## AuPd₂Zr in I4/mmm, No. 139, at 10 GPa
PBEsol results
remark: without LO-TO splitting
highest zone-center phonon frequency: 202 cm⁻¹

## Hg₃MgSe₃Te in Pmm2, No. 25
PBEsol results
computed band gap: 0.0 eV

## Pb₂ZnCdAs₄ in I4̄, No. 82, fixed CdZnPb₂Sb₄ cell
PBEsol results
lowest optical phonon at the zone centre (negative if imaginary): 50.42 cm⁻¹

## ordered InSb₀.₇₅P₀.₂₅ in Cm, No. 8, uniaxial [001] strain of +2%
HSE06 results
energy relative to the unstrained cell: 2.610 meV/atom
uniaxial stress, positive in tension: 1.267 GPa

## As₄S₃O in P1, No. 1, biaxial ε_∥ = +3%, (001) plane
r2SCAN+D3(BJ) results
lowest optical phonon at the zone centre (negative if imaginary): 58.80 cm⁻¹

## PbSrF₆ in R3̄, No. 148
PBEsol+D3(BJ) results
mean electronic relative permittivity: 2.810
long-wavelength refractive index (mean over directions): 1.676
birefringence (extraordinary less ordinary index): 0.086

## AuSrBa₂ in P4/mmm, No. 123
PBEsol results
density of states within about 0.2 eV of the Fermi level: 0.985 states/eV per atom
mean Fermi velocity: 3.197 10⁵ m/s
shear modulus (Hill average): 9.97 GPa
Young's modulus (Hill average): 25.38 GPa
elastic constant C11: 41.48 GPa
elastic constant C12: 8.82 GPa

## Li₅NaH₄At₂ in C222, No. 21
PBEsol results
remark: without LO-TO splitting
highest zone-center phonon frequency: 864 cm⁻¹

## Au₅AgPt₂ in I4/mmm, No. 139, uniaxial [110] strain of -3%
HSE06 results
density of states within about 0.2 eV of the Fermi level: 0.275 states/eV per atom
energy relative to the unstrained cell: 3.714 meV/atom
uniaxial stress, positive in tension: -2.023 GPa

## wurtzite BeTe in P63mc, at 4 GPa
PET-OMat-S (machine-learned potential) results
lowest optical phonon at the zone centre (negative if imaginary): 60.79 cm⁻¹
mean lattice thermal conductivity at 300 K: 73.12 W/(m K)
lattice thermal conductivity across the c axis at 300 K: 75.23 W/(m K)
lattice thermal conductivity along the c axis at 300 K: 68.89 W/(m K)
mean lattice thermal conductivity at 300 K with a single isotope of each element: 122.2 W/(m K)

## Au₂Hf in P6/mmm, No. 191
N12 results
remark: without LO-TO splitting
highest zone-center phonon frequency: 167 cm⁻¹

## ZrK₃NaSe₄ in P4̄3m, No. 215
mBJ results
computed smallest direct gap: 3.585 eV

## Ca₂Ba₂SbTe₂Cl in I4/mmm, No. 139
PET-MAD-S 1.6 (machine-learned potential) results
volume: 38 Å³ per atom

## In₂CuCa in Cmcm, No. 63, at 2 GPa
r2SCAN results
lattice constant a: 4.382 Å
lattice constant b: 10.64 Å
lattice constant c: 7.354 Å
density: 6.459 g/cm³
mean distance to the nearest neighbour: 2.759 Å
shortest distance from In to its first shell of neighbours: 2.677 Å
observed: In2CuCa (Cmcm): a = 4.442, b = 10.68, c = 7.449 Å (diffraction, on the paper's own axes)

## HfCd₆O₈ in Fm3̄m, No. 225
HSE06 results
elastic constant C44: 52.50 GPa
Poisson's ratio (Hill average): 0.334
longitudinal speed of sound in a polycrystal: 4.904 km/s
transverse speed of sound in a polycrystal: 2.448 km/s
elastic Debye temperature: 340.8 K

## AgPtMg₄Ge₂ in P6̄m2, No. 187
PET-OMat-S (machine-learned potential) results
shear modulus (Hill average): 27.49 GPa
Young's modulus (Hill average): 72.82 GPa
elastic constant C11: 119.7 GPa
elastic constant C12: 82.41 GPa
elastic constant C13: 28.48 GPa
elastic constant C33: 115.0 GPa

## Rb2SBr4I2 in C2/m
r2SCAN results
static dielectric constant: 10

## BiInCl₆ in P312, No. 149
mBJ results
hole mass (harmonic mean over directions): 2.901 m_e

## KIF₂ in P6₃/mmc, No. 194, biaxial ε_∥ = +1.5%, (101̄0) plane
LDA+SOC results
volume: 24 Å³ per atom

## Sn₃Zn₄GeN₈ in P1, No. 1, at 10 GPa
HSE06 results
longest distance from Ge to its first shell of neighbours: 1.856 Å
change in volume: -5.431 %

## Rb2K3NaF6 in C2
PET-MAD-S 1.6 (machine-learned potential) results
remark: doubtful: the cell and its end members may not have kept one structure
energy of mixing from RbNa2F3 and RbK2F3 in the Immm structure: 15.86 meV/atom

## ordered Mg₀.₄Cd₀.₆S in R3̄m, No. 166
PET-OMAD-S+D3(BJ) (machine-learned potential) results
volume: 18 Å³ per atom

## Ta3NbCo4Ge4 in P-43m, +0.5% uniaxial strain along [110]
r2SCAN+rVV10 results
computed band gap: 1.4 eV

## InPd₅ in R32, No. 155, fixed Ag₅In cell
r2SCAN+SOC results
density of states within about 0.2 eV of the Fermi level: 0.894 states/eV per atom

## Ni₂FeTe₄ in C2/m, No. 12, biaxial ε_∥ = +3%, (001) plane
r2SCAN results
density of states within about 0.2 eV of the Fermi level: 0.706 states/eV per atom
energy relative to the unstrained cell: 16.72 meV/atom
mean in-plane stress, positive in tension: 4.226 GPa

## Al₃Rh₂Mn in P4/mmm, No. 123
HSE06 results
remark: doubtful
volume: 14 Å³ per atom

## ScLuLa₆O₂ in Fm3̄m, No. 225, biaxial ε_∥ = -0.5%, (001) plane
r2SCAN results
volume: 27 Å³ per atom

## ordered MnAs₂.₅P₁.₅ in P1, No. 1
r2SCAN results
formation energy: -0.1 eV per atom

## chalcopyrite MgGeP₂
PBEsol+D3(BJ) results
computed band gap: 1.2 eV
observed: MgGeP2 (sphalerite, F-43m): band gap 2.0 eV

## Zr4V3CrGe4 in C2/m, at 10 GPa
PET-OMAD-S (machine-learned potential) results
lowest optical phonon at the zone centre (negative if imaginary): -53.32 cm⁻¹

## NbNiSi in P63mc
LDA results
computed band gap: 0.0 eV

## NiSc₂Mg₂ in I4/mmm, No. 139
LDA results
computed band gap: 0.0 eV